compound & symmetry & system & functional & remark & computed bandgap energy [eV] & observed \\
\hline
orthorhombic GeS & - & - & r2SCAN & - & 1.37 & band gap 1.6 eV \\
chalcopyrite CuFeS$_2$ & - & - & RPBE & - & 0.10 & band gap 0.53 eV (chalcopyrite) \\
BaLa$_2$In$_2$Se$_7$ & Pbam, No. 55 & on the r2SCAN+rVV10 structure & G0W0 from PBE & - & 1.64 & - \\
ZrO$_2$ & P4$_2$/nmc, No. 137 & - & LDA & - & 3.98 & band gap 5.8 eV (tetragonal) \\
In$_4$Se$_3$ & Pnnm, No. 58 & - & r2SCAN0 & - & 1.69 & band gap 0.65 eV (approximate) \\
kesterite-type Cu$_2$ZnSnS$_4$ & - & - & optB88-vdW & - & 0.00 & - \\
Rb5Li6B11O22 & C2 & on the r2SCAN structure & DD-RSH-CAM with spin-orbit coupling & - & 8.99 & - \\
1T-VSe$_2$ & - & - & revPBE+D3 & - & 0.00 & - \\
alpha-Cs$_3$Sb$_2$Cl$_9$ & P321, No. 150 & on the r2SCAN+rVV10 structure & DD-r2SCANH with spin-orbit coupling & - & 3.58 & optical gap 2.86 eV (single crystal, 295 K, UV-vis absorption edge) \\
LiYbW$_2$O$_8$ & P2/c, No. 13 & - & BLYP & - & 0.11 & - \\
K$_2$EuGeSe$_5$ & P2$_1$/c, No. 14 & on the r2SCAN+rVV10 structure & HISS & - & 2.28 & band gap 1.84 eV (monoclinic) \\
(NH$_4$)$_6$Sb$_4$(SO$_4$)$_3$F$_{12}$ & P3, No. 143 & - & PBE & it relaxed far from the starting structure & 4.20 & - \\
marcasite-type OsP$_2$ & Pnnm, No. 58 & on the r2SCAN structure & G0W0 from r2SCAN & - & 1.08 & band gap 1.13 eV (powder, 298 K, diffuse reflectance) \\
Ba$_2$BiInSe$_5$ & Cmc2$_1$, No. 36 & on the r2SCAN+rVV10 structure & PBE0 & - & 2.40 & band gap 1.4 eV \\
double perovskite Ba2CoWO6 & - & - & HSE06 & - & 3.02 & band gap 2.46 eV (powder, diffuse reflectance) \\
InI & Cmcm & on the r2SCAN+rVV10 structure & r2SCANh & - & 1.62 & - \\
Cu2CdSiS4 & Pmn21 & - & MS2 & - & 1.31 & band gap 2.45 eV (orthorhombic) \\
ZnSnSb2 & I-42d & - & PBE0 & - & 1.04 & band gap 0.4 eV \\
green phase BaEr$_2$CuO$_5$ & - & - & PBE0 & 4f levels left out & 4.56 & - \\
KEuSiS4 & P21 & - & r2SCAN+rVV10 & - & 0.00 & band gap 1.72 eV \\
Ce6Si4S17 & P-1 & - & PBEsol & - & 0.00 & band gap 2.56 eV (triclinic) \\
bismuthinite (Bi$_2$S$_3$) & - & - & HSE06 & - & 2.11 & band gap 1.3 eV (orthorhombic) \\
full-Heusler Ru$_2$VGe & - & - & HSE06+D3 & - & 0.00 & - \\
BiCdO2Cl & P21/m & - & AM05 & - & 2.91 & - \\